DFT (PBEsol) gives ErTiC4 (Pmmm) (on the lattice of ErHfC4) a magnetic moment of 0.40 μ_B/atom.

DFT (PBEsol) predicts that MnCo₈Ni (P3m1, No. 156) (remark: doubtful) has a magnetic moment of 1.12 μ_B/atom.

DFT (PBE) predicts that Fe₂Co₃Ni (Cm, No. 8) (ε_biax = +0.75% in the (100) plane) has a magnetic moment of 1.83 μ_B/atom.

DFT (PBEsol) predicts that PbCaRu2O6 (I-42m) has a magnetic moment of 0.28 μ_B/atom.

DFT (PBE) gives Fe2WMoO8 (P2) (+1.6% biaxial strain in the (010) plane) a magnetic moment of 0.67 μ_B/atom.

DFT-LDA predicts that O3-type NaCrO₂ (at the lattice parameters of NaMoO₂) has a magnetic moment of 0.74 μ_B/atom.

PBE+D3(BJ) predicts that HfMo₂ReS₈ (P3m1, No. 156) has a magnetic moment of 0.04 μ_B/atom.

PBE+U predicts that NaMn₂InTe₄ (I4̄2m, No. 121) has a magnetic moment of 0.00 μ_B/atom.

DFT (PBE) predicts that NaMgCo₆Si₄ (Imm2, No. 44) has a magnetic moment of 0.00 μ_B/atom.

rVV10 predicts that CdNiCl4 (C2/m) (+2.4% uniaxial strain along [010]) has a magnetic moment of 0.33 μ_B/atom.

r2SCAN meta-GGA predicts that Pb₃VO₄F (I4/mcm, No. 140) has a magnetic moment of 0.00 μ_B/atom.

r2SCAN meta-GGA gives Ca₃Mn₂O₇ (Cmcm, No. 63) a magnetic moment of 0.50 μ_B/atom.

Measurements on unstrained Mn2Sb (tetragonal, P4/nmm) find a saturation moment per atom of 0.627 μB. revTPSS predicts that Mn₂Sb (P4/nmm, No. 129) (+2.25% [001]/[110] shear strain) (remark: not the ground state) has a magnetic moment of 1.78 μ_B/atom.

PBE+U predicts that Ba2CrTeO6 (R-3m) has a magnetic moment of 0.00 μ_B/atom.

rev-vdW-DF2 predicts that MnSnN₂ (P3m1, No. 156) (ε_biax = +1.5% in the (0001) plane) has a magnetic moment of 0.62 μ_B/atom.

r2SCAN meta-GGA predicts that HfZrMo2O8 (C222) has a magnetic moment of 0.33 μ_B/atom.

DFT (PBE) gives Fe2CoPtB2 (Cm) a magnetic moment of 0.93 μ_B/atom.

r2SCAN meta-GGA predicts that MnZnSb₂O₇ (C2, No. 5) (uniaxial strain ∥ [010]: +0.8%) has a magnetic moment of 0.45 μ_B/atom.

DFT (PBE) gives Re11MnSi4 (Amm2) a magnetic moment of 0.12 μ_B/atom.

DFT-LDA gives CrNbS₄ (Cmmm, No. 65) (ε_biax = -2.25% in the (001) plane) a magnetic moment of 0.38 μ_B/atom.

In experiments on unstrained GdRu2Ge2 (I4/mmm), the saturation moment per atom is 1.4 μB (in a saturating field, 2 K, vibrating-sample magnetometry). WC predicts that GdRu₂Ge₂ (I4/mmm, No. 139) (ε_biax = +1% in the (001) plane) has a magnetic moment of 1.44 μ_B/atom.

r2SCAN meta-GGA predicts that MnFe₂Pd₃Ni₆ (Pmm2, No. 25) (ε_biax = +2.4% in the (001) plane) has a magnetic moment of 1.30 μ_B/atom.

r2SCAN meta-GGA predicts that VSnSe4 (P-3m1) has a magnetic moment of 0.18 μ_B/atom.

DFT-LDA gives Al₃FeCo₂Ni₂ (I4mm, No. 107) (uniaxial strain ∥ [100]: +1.6%) a magnetic moment of 0.58 μ_B/atom.

DFT-LDA predicts that SrMn2As2 (P-3m1) (spins alternating (11-20) planes) has a magnetic moment of 0.00 μ_B/atom.

r²SCAN+rVV10 gives FeSbO4 (F222) a magnetic moment of 0.00 μ_B/atom.

HSE06 hybrid DFT predicts that a free-standing 2D crystal of Fe₂AsI (uniaxially strained in-plane by +1%, normal to a shortest lattice vector) has a magnetic moment of 1.64 μ_B/atom.

PBE+D3(BJ) predicts that YMoSe₃ (P3m1, No. 156) (uniaxial strain ∥ [112̄0]: +1.5%) has a magnetic moment of 0.25 μ_B/atom.

DFT (PBE) gives CrFeO₃ (R32, No. 155) (ε_biax = +2.25% in the (112̄0) plane) a magnetic moment of 0.00 μ_B/atom.

DFT (PBE) gives Ca2CoSi3 (Pnnm) a magnetic moment of 0.00 μ_B/atom.

r2SCAN meta-GGA predicts that CoNi₂Fe₂ (R3m, No. 160) has a magnetic moment of 1.76 μ_B/atom.

DFT-LDA predicts that RuCo3Si4 (R3) (+2% biaxial strain in the (0001) plane) has a magnetic moment of 0.00 μ_B/atom.